Calculated properties

ordered Mg<sub>0.75</sub>Zn<sub>0.25</sub>O (P4/mmm) by DFT (LDA) -> volume 9.1 Å³ per atom
Ga4NP2As (I-42m) by DFT-r2SCAN -> volume 18.1 Å³ per atom
chalcopyrite MgSiP<sub>2</sub> (I-42d) by DFT-PBEsol -> volume 20.7 Å³ per atom; vs experiment: volume = 20.65 Å³/atom (diffraction)
Hf<sub>4</sub>W (I4/m) by PET-OMat-S (machine-learned potential) -> volume 21.1 Å³ per atom